crystal  symmetry  case  theory  remark  result  expt.
V2Fe3Al (101)  P4/mmm  t_film = 10.8 Å  PET-OMat-S (machine-learned potential)  -  surface energy 2.85 J/m2  -
Sr2Pt3AgGe4  C222  aluminum-for-germanium substitution (site 3 of 3), substituted fraction x = 1/12  PBEsol  -  substitution energy -0.10 eV  -
CuAgAs2O4  P1  -  B1WC  doubtful: it includes the strain energy of another functional's geometry  energy of mixing from CuAsO2 and AgAsO2 in the C2 structure 27.55 meV/atom  -
Ba4Rh2AuZn (11-20)  P-6m2  t_film = 6.8 Å  PBEsol  -  calculated band gap 0.00 eV  -
RhAl3S6  R-3  -  SevenNet-l3i5+D3(BJ) (machine-learned potential)  -  elastic constant C44 36.02 GPa; Poisson's ratio (Hill average) 0.305; longitudinal speed of sound in a polycrystal 6.176 km/s; transverse speed of sound in a polycrystal 3.271 km/s; elastic Debye temperature 424.0 K  -
Nb3In (110)  P4/mmm  t_film = 12.0 Å  HSE06  -  density of states within about 0.2 eV of the Fermi level 0.642 states/eV per atom  -
RhIn5  I4/mcm  neutral In vacancy (9-fold site), 24-atom cell, In-rich  PET-OMAD-S (machine-learned potential)  -  defect formation energy 0.64 eV  -
bismuth orthoniobate (BiNbO4)  C2/c  -  PBEsol  -  transverse speed of sound in a polycrystal 2.677 km/s; elastic Debye temperature 380.1 K  -
HfZr2TiN4 (010)  C2/m  t_film = 4.7 Å  PET-MAD-S 1.6 (machine-learned potential)  -  surface energy 2.96 J/m2  -
Fe5Al4Si  P4/mmm  -  SevenNet-0 (machine-learned potential)  -  bulk modulus 182 GPa  -
KHO  P21/c  -  r2SCAN  -  calculated smallest direct gap 4.578 eV  -
strontium boride (SrB6)  Pm-3m  -  HSE06  -  calculated smallest direct gap 0.458 eV  band gap = 1.15 eV (cubic hexaboride, single crystal, ARPES)
K2MgH4 (001)  I4/mmm  t_film = 6.7 Å  PBEsol+D3(BJ)  -  surface energy 0.33 J/m2  -
Ba3Ag8  Immm  -  r²SCAN+rVV10  -  density of states within about 0.4 eV of the Fermi level 0.361 states/eV per atom  -
La2Fe2GeSi  P4mm  neutral iron self-interstitial, 24-atom simulation cell  r2SCAN  -  density of states within about 0.4 eV of the Fermi level 0.795 states/eV per atom  -
Na2TcI6  R-3  2D sheet, 3 layers thick  rVV10  -  cleavage energy 0.32 J/m2  -
TiNbSi4 (100)  C2/m  t_film = 13.6 Å  r2SCAN  -  surface energy 1.64 J/m2  -
Ta2MoFe  Fm-3m  (110) surface, 4.4 Å film  LDA  doubtful: it includes the strain energy of another functional's geometry  surface energy 2.87 J/m2  -
U3As4  I-43d  -  r2SCAN  -  density of states within about 0.4 eV of the Fermi level 0.935 states/eV per atom; spin polarisation near the Fermi level 89.53 %; largest spin moment on one atom 2.056 μB  ordered moment = 1.85 μB (single crystal, for U, 4 K, magnetisation along the [111] easy axis)
Ta5W  Cmmm  -  HSE06  doubtful: it includes the strain energy of another functional's geometry  energy of formation -0.04 eV/atom  -
LuHf2In5  Cmmm  -  r2SCAN  -  volume 22.5 Å³/atom  -
Ba2NiP  R3m  (11-20) surface, 6.1 Å film  PBEsol  -  density of states within about 0.2 eV of the Fermi level 0.729 states/eV per atom  -
AuCuSn2  P-3m1  neutral vacancy on the tin sublattice (next to 6 Au), 36-atom simulation cell  r²SCAN+D3(BJ)-ATM  -  density of states within about 0.4 eV of the Fermi level 0.342 states/eV per atom  -
InAl2As3  Cc  (010) surface, 6.2 Å film  AM05  doubtful: it includes the strain energy of another functional's geometry  surface energy 0.69 J/m2  -